Within r²SCAN, trigonal Sr₂H₂O (#164) is found to have a CBM effective mass of 0.83 m_e.
Within HSE06 with spin-orbit coupling where it matters, over all directions, 2H-MoSe₂ is found to have a CBM effective mass of 0.55 m_e. Experimentally, MoSe2 (1H monolayer, P63/mmc) has an electron mass of 0.8 m_e (monolayer, temperature dependence of Shubnikov-de Haas oscillation amplitude).
orthorhombic LiZnGaO₃ (#21) was studied in r²SCAN, where its CBM effective mass equals 0.34 m_e.
Within HSE06 with spin-orbit coupling where it matters, chalcopyrite ZnGeP₂ (#122) is found to have a CBM effective mass of 0.38 m_e.
orthorhombic Zn(OH)₂ (#19) was studied in HSE06 with spin-orbit coupling where it matters, where its CBM effective mass equals 0.46 m_e.
tetragonal CuGaSi₂As₄ (#82) was studied in HSE06 with spin-orbit coupling where it matters, over all directions, where its CBM effective mass equals 0.17 m_e.
ScAlCO (P3m1) was studied in HSE06 with spin-orbit coupling where it matters, over all directions, where its CBM effective mass equals 0.57 m_e.
Within HSE06 with spin-orbit coupling where it matters, alpha-GaO(OH) (Pnma) is found to have a CBM effective mass of 0.32 m_e.
chalcopyrite ZnSnP₂ (#122) was studied in HSE06 with spin-orbit coupling where it matters, where its CBM effective mass equals 0.12 m_e.
Within r²SCAN, monoclinic NaBi₄Mg₂O₄F₉ (#9) is found to have a CBM effective mass of 0.63 m_e.
Within HSE06 with spin-orbit coupling where it matters, over all directions, orthorhombic Li₂SiP₂ (#43) (carriers: both) is found to have a CBM effective mass of 0.43 m_e.
Within r²SCAN, over all directions, tetragonal BaCd₃Sn₄P₈ (#81) is found to have a CBM effective mass of 0.10 m_e.
Within HSE06 with spin-orbit coupling where it matters, over all directions, rhombohedral ordered AlGe₀.₅Si₀.₅Te (#160) is found to have a CBM effective mass of 0.58 m_e.
tetragonal TlSn₂Br₅ (#140) was studied in r²SCAN+rVV10, without spin-orbit coupling, where its CBM effective mass equals 0.46 m_e.
Within HSE06 with spin-orbit coupling where it matters, over all directions, LiBeP (P63mc) is found to have a CBM effective mass of 0.43 m_e.
Within HSE06 with spin-orbit coupling where it matters, PbLa2S4 (I-42d) is found to have a CBM effective mass of 0.60 m_e.
Within HSE06 with spin-orbit coupling where it matters, over all directions, trigonal ordered Ga₀.₅Al₀.₅GeSi₂Te (#156) is found to have a CBM effective mass of 0.40 m_e.
Within HSE06 with spin-orbit coupling where it matters, over all directions, orthorhombic GeSe (#55) (carriers: electrons) is found to have a CBM effective mass of 0.25 m_e.
Within r²SCAN, without spin-orbit coupling, over all directions, double perovskite Sr₂AlSbO₆ is found to have a CBM effective mass of 0.34 m_e.
cubic TaIrGe (#216) was studied in HSE06 with spin-orbit coupling where it matters, over all directions, where its CBM effective mass equals 0.30 m_e.
Within HSE06 with spin-orbit coupling where it matters, over all directions, trigonal ordered Ga₀.₅Al₀.₅Ge₀.₅Si₀.₅As (#156) is found to have a CBM effective mass of 0.39 m_e.
Within HSE06 with spin-orbit coupling where it matters, monoclinic LaS₂ (carriers: electrons) is found to have a CBM effective mass of 0.40 m_e.
tetragonal HgZn₂Te₂I₂ (#115) (carriers: both) was studied in HSE06 with spin-orbit coupling where it matters, where its CBM effective mass equals 0.17 m_e.
AgIn5S8 (F-43m) was studied in HSE06 with spin-orbit coupling where it matters, over all directions, where its CBM effective mass equals 0.14 m_e. Experiment gives AgIn5S8 (alloy, Fd-3m) an electron mass of 0.2 m_e (fit to temperature-dependent Hall data).